{"formula": "Tl3SeF (010)", "sg": "P21/m", "case": "8.5 Å film", "xc": "DFT (PBEsol)", "computed smallest direct gap [eV]": 1.570}
{"formula": "La2STe2 (010)", "sg": "Cmc21", "case": "8.8 Å film", "xc": "N12-SX", "computed smallest direct gap [eV]": 2.099}
{"formula": "NbOBr2 (niobium oxide dibromide)", "sg": "P-1", "case": "sheet, 1 layer", "xc": "DFT-LDA", "computed smallest direct gap [eV]": 0.895}
{"formula": "SiTe (silicon monotelluride)", "sg": "Cmc21", "case": "sheet, 1 layer", "xc": "r2SCAN+D4", "computed smallest direct gap [eV]": 0.750}
{"formula": "Hf2PtS3Se3", "sg": "Cm", "xc": "DFT-LDA", "computed smallest direct gap [eV]": 0.736}
{"formula": "VOF3 (vanadium oxytrifluoride)", "sg": "Cmc21", "case": "sheet, 2 layers", "xc": "DFT-LDA", "computed smallest direct gap [eV]": 3.599}
{"formula": "SrCuTaS4 (110)", "sg": "P21/m", "case": "9.2 Å film", "xc": "r2SCAN meta-GGA", "computed smallest direct gap [eV]": 1.093}
{"formula": "ordered Hg0.75Zn0.25Se0.5Te0.5 (11-20)", "sg": "R3m", "case": "4.4 Å film", "xc": "GAM", "computed smallest direct gap [eV]": 1.456}
{"formula": "ordered W0.6Mo0.4S2", "sg": "Cm", "case": "sheet, 1 layer", "xc": "HISS", "computed smallest direct gap [eV]": 2.262}
{"formula": "MgPb2Sn2S5 (11-20)", "sg": "R3m", "case": "6.0 Å film", "xc": "r2SCAN+SOC", "computed smallest direct gap [eV]": 0.672}
{"formula": "ordered MgSe0.5Te0.5 (11-20)", "sg": "P3m1", "case": "11.0 Å film", "xc": "r2SCAN meta-GGA", "computed smallest direct gap [eV]": 3.039}
{"formula": "Si2GeSn", "sg": "Fmm2", "case": "(010) surface, 14.5 Å film, hydrogen-capped", "xc": "HSE06 hybrid DFT", "computed smallest direct gap [eV]": 1.172}
{"formula": "La3AuS6", "sg": "P-1", "case": "(110) surface, 7.1 Å film", "xc": "HSE06 hybrid DFT", "computed smallest direct gap [eV]": 1.731}
{"formula": "MgHg2Se3", "sg": "Imm2", "case": "(100) surface, 4.3 Å film", "xc": "HSE06 hybrid DFT", "computed smallest direct gap [eV]": 2.463}
{"formula": "OsTe2", "sg": "Pnnm", "xc": "N12", "computed smallest direct gap [eV]": 1.050}
{"formula": "LaNbO4", "sg": "I41/a", "case": "(101) surface, 9.7 Å film", "xc": "HSE12s", "computed smallest direct gap [eV]": 5.613, "measured": "bulk LaNbO4 (monoclinic fergusonite, C2/c): band gap 4.35 eV (powder, UV-vis diffuse reflectance)"}
{"formula": "InHBr (001)", "sg": "C2/m", "case": "4.5 Å film", "xc": "HSE06 hybrid DFT", "computed smallest direct gap [eV]": 3.726}
{"formula": "ordered ZnSe0.5Te0.5 (110)", "sg": "I-42d", "case": "6.2 Å film", "xc": "DFT (PBEsol)", "computed smallest direct gap [eV]": 1.815, "measured": "bulk ZnSe0.5Te0.5 (alloy, F-43m): band gap 2.12 eV"}
{"formula": "BiIn2GaS6 (010)", "sg": "P21/m", "case": "3.8 Å film", "xc": "HSE06 hybrid DFT", "computed smallest direct gap [eV]": 3.428}
{"formula": "MgHg2Te3 (010)", "sg": "Imm2", "case": "6.9 Å film", "xc": "HSE06 hybrid DFT", "computed smallest direct gap [eV]": 1.977}
{"formula": "Ba2SrS3 (100)", "sg": "Immm", "case": "11.0 Å film", "xc": "HSE06 hybrid DFT", "computed smallest direct gap [eV]": 2.697}
{"formula": "BaHOBr (010)", "sg": "Pnma", "case": "4.3 Å film", "xc": "DFT (PBEsol)", "computed smallest direct gap [eV]": 4.446}
{"formula": "Rb2HOCl", "sg": "P21/m", "case": "(010) surface, 4.4 Å film", "xc": "HSE06 hybrid DFT", "computed smallest direct gap [eV]": 4.534}
{"formula": "Hg2SiTe4", "sg": "I-42m", "xc": "HISS", "computed smallest direct gap [eV]": 1.684, "hole mass (harmonic mean over directions) [m_e]": 0.240}
{"formula": "ordered Mg0.4Hg0.2Zn0.4Se (100)", "sg": "I-4m2", "case": "4.1 Å film", "xc": "DFT (PBEsol)", "computed smallest direct gap [eV]": 1.807}
{"formula": "Bi2AsS2", "sg": "C2/m", "case": "(010) surface, 4.0 Å film", "xc": "HISS", "computed smallest direct gap [eV]": 1.789}
{"formula": "RbNaCdO2", "case": "(001) film, about 7 Å thick (on the ordered crystal's own axes), with Cs for the outermost Rb", "xc": "HISS", "computed smallest direct gap [eV]": 3.242}
{"formula": "PtSnSe", "case": "(100) film, about 9 Å thick, with Si for the outermost Sn", "xc": "HSE06 hybrid DFT", "computed smallest direct gap [eV]": 0.661}
{"formula": "ordered Mg0.8Cd0.2Te (11-20)", "sg": "R3m", "case": "4.6 Å film", "xc": "HSE06 hybrid DFT", "computed smallest direct gap [eV]": 3.463}
{"formula": "GeSi5", "sg": "P2/c", "case": "(010) surface, 10.9 Å film, hydrogen-capped", "xc": "BLYP", "computed smallest direct gap [eV]": 1.383}
{"formula": "InGa4PAs4", "sg": "R3m", "xc": "r2SCAN meta-GGA", "computed smallest direct gap [eV]": 0.542}
{"formula": "Pb3SnS2Se2", "sg": "P4/mmm", "case": "(110) surface, 14.9 Å film", "xc": "MGGAC", "computed smallest direct gap [eV]": 0.551}